Simulation summary

r2SCAN meta-GGA run on Zn2CrFeO5 in P63/mmc finished: magnetic moment = 0.9 μB per atom
PET-MAD-S 1.6 (machine-learned potential) run on Mg5S4Se in R3m finished: minimum optical phonon frequency ω_min at the Γ point (imaginary modes negative) = 45.67 cm⁻¹
vdW-DF-cx run on FePtPdNi in Pmmm finished: average DOS within approximately ±0.2 eV of the Fermi level = 0.864 states/eV per atom, mean Fermi velocity ⟨v_F⟩ = 3.126 10⁵ m/s, spin polarization near the Fermi level = -55.28 %, largest local magnetic moment (spin contribution) = 3.107 μ_B
DFT (PBEsol) run on SnGeSi5C5 in Cm, +1% biaxial strain in the (001) plane finished: average DOS within approximately ±0.4 eV of the Fermi level = 0.158 states/eV per atom, strain energy per atom = 1.937 meV per atom, mean in-plane stress (negative in compression) = 1.802 GPa
DFT (PBE) run on alpha-scandium finished: average DOS within approximately ±0.2 eV of the Fermi level = 2.013 states/eV per atom, mean Fermi velocity ⟨v_F⟩ = 2.269 10⁵ m/s
DFT (PBE) run on LuYAl2O6 in R32, (0001) in-plane biaxial strain of -1% finished: length of lattice vector a = 5.227 angstrom, cell length c = 12.75 angstrom, density ρ = 6.836 g/cc, average nearest-neighbour interatomic distance = 1.952 angstrom, min. Lu–1NN distance = 2.171 angstrom, first-shell Lu bond distance (max.) = 2.171 angstrom
HSE06@PBE run on Sr2YInSe5 in Cmc21 finished: calculated E_g^dir = 2.170 eV
CHGNet 0.3.0 (machine-learned potential) run on TaWC2 in P4/mmm, (100) in-plane biaxial strain of +1.2% finished: average volume per atom = 11 Å³ per atom
r2SCAN meta-GGA run on Lu2ScAlO6 in I4/m, at 8 GPa finished: ΔV/V = -3.773 %
DFT (PBE) run on Mn2CrCSi in I4/mcm finished: average volume per atom = 11 Å³ per atom
PW91 run on Pb3Se2Te in P-3m1, biaxially strained by +1.5% in the (0001) plane, cell otherwise fixed finished: strain energy per atom = 4.339 meV per atom, mean in-plane stress (negative in compression) = 1.439 GPa
HSE06@PBE run on Cd3ZnF8, sheet finished: calculated electronic band gap = 6.2 eV
DFT (PBEsol) run on In2B3Al3N8 in Pm finished: orientationally averaged effective hole mass (harmonic average) = 0.734 m₀
HSE06+D3(BJ) run on cubic perovskite cesium lead trichloride finished: calculated electronic band gap = 2.9 eV
PET-OMat-S (machine-learned potential) run on MgCoF4 in Cmmm (remark: without LO-TO splitting) finished: ω_max(Γ) = 487 cm⁻¹
DFT (PBE) run on WMoRu6 in P-6m2, -1.5% [1-100] uniaxial strain finished: strain averaged over the two transverse directions = 0.397 %
DFT (PBEsol) run on InGaAsSb in P3m1 (remark: without LO-TO splitting) finished: ω_max(Γ) = 217 cm⁻¹
MACE-MPA-0 (machine-learned potential) run on TaCrAlC in P63mc finished: arithmetic mean of the Voigt and Reuss shear moduli = 116.5 GPa, VRH Young's modulus = 291.3 GPa, C11 = 338.6 GPa, C12 = 120.4 GPa, C13 = 119.7 GPa, C33 = 351.0 GPa
rev-vdW-DF2 run on BYNO in Fm-3m (remark: doubtful) finished: orientationally averaged effective hole mass (harmonic average) = 1.325 m₀
r2SCAN meta-GGA run on cubic MoC in Fm-3m, on the lattice of NbC (remark: without LO-TO splitting) finished: ω_max(Γ) = 227 cm⁻¹
PBE+D3(BJ) run on W4SSe7 in P3m1 finished: ΔH_f = -0.6 eV/atom
DFT (PBEsol) run on BaWF6 in Fm-3m (remark: doubtful: it includes the strain energy of another functional's geometry) finished: ΔH_f = -2.9 eV/atom
DFT (PBE) run on MgSiO3 in R32 finished: length of lattice vector a = 4.894 angstrom, cell length c = 12.89 angstrom, density ρ = 3.743 g/cc, average nearest-neighbour interatomic distance = 1.854 angstrom [observed: MgSiO3 (enstatite, Pbca): density = 3.2 g/cm³ (298 K)]
DFT (PBEsol) run on anatase-type ZrO2 in I41/amd finished: average volume per atom = 14 Å³ per atom [observed: ZrO2 (P21/c): volume = 11.74 Å³/atom (diffraction)]